Nb1 S4 W1 in Cm
functional: PBE
remark: doubtful: it includes the strain energy of another functional's geometry
formation energy: -1.00 eV per atom

VReS3Se in P3m1
functional: LDA
magnetic moment: 0.00 μB per atom

Cd4 S1 Se2 Te1 in C2/m
functional: PET-OMAD-S (machine-learned potential)
remark: without LO-TO splitting
highest zone-center phonon: 193 cm⁻¹

N3 Ta2 W1 in P-62m
functional: PBEsol
volume: 11.1 Å³ per atom

GaAl2N3 in P3m1, +4.5% shear strain between [11-20] and [1-100]
functional: HSE06@PBE
calculated smallest direct gap: 4.150 eV
measured: GaAl2N3 (alloy, P63mc): band gap = 4.87 eV (film, optical transmittance and reflectance)

O6 Se2 Ti1 Zr3 in Pm
functional: r²SCAN
lattice constant a: 5.795 Å
lattice constant b: 3.535 Å
lattice constant c: 8.898 Å
density: 5.247 g/cm³
mean distance to the nearest neighbour: 2.103 Å
β of the conventional cell: 92.16 °

La1 O2 Se1 Ti1 in P4/mmm
functional: PBE
lowest optical phonon at the zone centre (negative if imaginary): -156.5 cm⁻¹

Bi1 Ge2 Sb3 Se8 in Cm
functional: vdW-DF2
electron effective mass: 1.50 electron masses